CeH2P2O6 (P-3m1): calculated and measured properties

### Lattice constant a
| source | value | notes |
|---|---|---|
| r2SCAN+D3(BJ) | 5.745 Å | calculated |
| lab | 5.686 Å | 293 K, diffraction |

### Volume
| source | value | notes |
|---|---|---|
| HSE06+D3 | 14.13 Å³/atom | calculated |
| r2SCAN+rVV10 | 13.49 Å³/atom | calculated |
| r2SCAN+D4 | 13.75 Å³/atom | calculated |
| rVV10 | 14.01 Å³/atom | calculated |
| r2SCAN+D3(BJ) | 13.67 Å³/atom | calculated |
| MACE-MPA-0+D3(BJ) (machine-learned potential) | 14.89 Å³/atom | calculated |
| lab | 14.28 Å³/atom | 293 K, diffraction |